AlNi3Ti2 (P4/mmm), cell parameters taken from Ti2Ru3Al | HISS | lowest optical phonon at the zone centre (negative if imaginary): 82.88 cm⁻¹
H6Rb2Si (Fm-3m) | DFT-PBEsol | calculated smallest direct gap: 2.412 eV
AlF9Sc2 (P-3m1) | evGW0@r2SCAN | calculated band gap: 11.93 eV
AgAlMg2O4 (I-42m) | DFT-PBEsol | lowest optical phonon at the zone centre (negative if imaginary): 92.40 cm⁻¹
CaGeNiSn2 (I4mm) | DFT-r2SCAN | volume: 21.7 Å³/atom
I6SnSr2 (C2/m) | r2SCAN+D3(BJ) | volume: 44.5 Å³/atom
LiAg3I4 (I-42m), +3% biaxial strain in the (001) plane | DFT-HSE06 | calculated smallest direct gap: 3.005 eV
AsGa6N5 (P31m) | DFT-PBEsol | elastic constant C13: 78.53 GPa | elastic constant C33: 319.9 GPa | elastic constant C44: 73.41 GPa | Poisson's ratio (Hill average): 0.264 | Vickers hardness (empirical estimate): 13.07 GPa | longitudinal speed of sound in a polycrystal: 6.671 km/s
AlBInSb3 (Cm) | DFT-PBEsol | bulk modulus: 60 GPa
HfTiZnIn (P4mm), +2.4% biaxial strain in the (001) plane, other dimensions held | rev-vdW-DF2 | calculated band gap: 0.00 eV
BPd2 (Pnnm), uniaxial [001] strain of +2% | PET-OMat-S (machine-learned potential) | volume: 13.0 Å³/atom [lab value: unstrained BPd2 (Pnnm): volume = 12.47 Å³/atom (diffraction)]
Cs4CuO2RbS (P4/mmm) | DFT-PBEsol | electron effective mass: 0.51 m_e
Sr2FeWO6 (Fm-3m) | DFT-r2SCAN (remark: without LO-TO splitting) | highest zone-center phonon: 799 cm-1
Pt5Zn (P4/mmm) | DFT-r2SCAN | resistivity times mean free path, ρλ (along c): 10.69 10⁻¹⁶ Ω m²
CuMo2Rh (P4/mmm) | DFT-PBEsol | density of states within about 0.2 eV of the Fermi level: 1.007 states/eV per atom | mean Fermi velocity: 3.674 10⁵ m/s | shear modulus (Hill average): 94.36 GPa | Young's modulus (Hill average): 252.4 GPa | elastic constant C11: 322.5 GPa | elastic constant C12: 247.4 GPa
aluminium trichloride (R-3), at 6 GPa | DD-RSH-CAM | calculated smallest direct gap: 8.598 eV
As2BiSc3 (P-3m1) | DFT-PBEsol | density: 6.284 g/cm³ | mean distance to the nearest neighbour: 2.738 Å | lattice constant a: 3.886 Å | lattice constant c: 9.973 Å | mean distance from the Sc site to its 6 nearest neighbours: 2.798 Å
Sc2HfAlC (P4/mmm) | DFT-PBEsol (remark: without LO-TO splitting) | highest zone-center phonon: 585 cm-1
Ge2PbSn (P-4m2) | DFT-PBEsol | elastic constant C33: 67.63 GPa | elastic constant C44: 30.44 GPa | Poisson's ratio (Hill average): 0.285 | longitudinal speed of sound in a polycrystal: 3.448 km/s | transverse speed of sound in a polycrystal: 1.889 km/s | elastic Debye temperature: 201.7 K
GeIrLiZr (F-43m) | TM | hole mass (harmonic mean over directions): 0.648 m_e
InAg4Sn (C2/m) | GAM (remark: doubtful: it relaxed to a cell whose proportions differ from the given one's by over 8%) | volume: 20.9 Å³/atom
PdGaSn (F-43m), on the lattice of PdAlSn | HSE03 | lowest optical phonon at the zone centre (negative if imaginary): 136.9 cm⁻¹
WSe3 (Pm-3m), +2.4% biaxial strain in the (001) plane, other dimensions held | DFT-r2SCAN (remark: without LO-TO splitting) | highest zone-center phonon: 209 cm-1
2H-SiC (P63mc), -1.6% uniaxial strain along [1-100] | DFT-r2SCAN | lattice constant a: 3.040 Å | lattice constant c: 5.052 Å | density: 3.261 g/cm³ | mean distance to the nearest neighbour: 1.866 Å | shortest distance from C to its first shell of neighbours: 1.866 Å | longest distance from C to its first shell of neighbours: 1.895 Å [lab value: unstrained SiC (2H wurtzite, P63mc): density = 3.2 g/cm³ (single crystal, X-ray density, X-ray diffraction); unstrained SiC (α, hexagonal, P63mc): a = 3.082, c = 5.039 Å]